Simulation summary

formula	space group	case	functional	remark	result	measured
LaRh2Zn3	P6/mmm, No. 191	+2% [1-100] uniaxial strain, lateral dimensions fixed	r²SCAN	-	computed VBM–CBM gap 0.00 eV	-
TbRu2B2	I4/mmm, No. 139	using the TbFe2B2 cell parameters	PBEsol	-	⟨d_NN⟩ 2.189 Å; ⟨d_NN⟩ (Ru site, 4-fold coordination) 2.226 Å	-
SrO2	Cmcm	-	PBEsol+D3	doubtful: it relaxed to a cell whose proportions differ from the given one's by over 8%	lowest q = 0 optical phonon frequency ν_opt (minus sign if imaginary) 64.01 1/cm	-
Cu2NiPt	P4/mmm, No. 123	-	LDA (VWN)	-	average band velocity magnitude at E_F 2.373 10⁵ m/s	-
4H-germanium	-	P63/mmc before relaxation	GFN1-xTB (tight binding)	-	total energy with respect to the diamond structure 6.37 meV per atom	-
RbBiSeTe	R3m	-	PBEsol	doubtful	average high-frequency dielectric constant 10.57; average lattice thermal conductivity at 300 K 1.494 W/m·K; phonon thermal conductivity perpendicular to the c-axis at 300 K 1.633 W/m·K; c-axis κ_lat at 300 K 1.216 W/m·K; direction-averaged lattice contribution to the thermal conductivity at 300 K with every element isotopically pure 1.499 W/m·K; static refractive index n(0) averaged over directions 3.251	-
InAl3P2As2	Cmm2, No. 35	using the InAl3P2Sb2 cell parameters	LDA	-	computed VBM–CBM gap 0.78 eV	-
Sb2Te3	Pnma	-	r2SCANh	-	computed VBM–CBM gap 0.96 eV	Sb2Te3 (layered quintuple-layer structure, R-3m): band gap 0.2 eV (scanning tunneling spectroscopy)
B20 cobalt monosilicide	P2_13, No. 198	uniaxial strain ε = -1.5% along [111]	r²SCAN	-	strain energy per atom 2.632 meV per atom; uniaxial tensile stress (negative in compression) -5.395 GPa	-
Pt2AuIn	P4/mmm, No. 123	-	LDA	-	formation enthalpy -0.34 eV/atom	-
MgLaPd2	R-3m, No. 166	-	PBEsol	-	lowest q = 0 optical phonon frequency ν_opt (minus sign if imaginary) 90.53 1/cm; ρ_ab (phonon-limited, 300 K) 15.15 μΩ cm; phonon-induced electrical resistivity in the c direction at 300 K 34.84 μΩ cm; λ 0.312; mean free path of electrons at 300 K 8.746 nm	-
WRu3	P63/mmc	-	WC	doubtful: it includes the strain energy of another functional's geometry	formation enthalpy -0.07 eV/atom	-
Zr3Zn	Pm-3m, No. 221	-	LDA	-	computed VBM–CBM gap 0.00 eV	-
VMo2Co9	P-3m1	-	r2SCAN+rVV10	-	formation enthalpy 0.12 eV/atom	-
orthorhombic barium silicide	-	-0.8% biaxial strain parallel to (010)	r²SCAN	-	mean atomic volume 29.2 Å³/atom	unstrained BaSi2 (Pnma): volume 29.03 Å³/atom (diffraction)
Zr3As4	I-43d, No. 220	-	SG4	-	formation enthalpy -1.03 eV/atom	-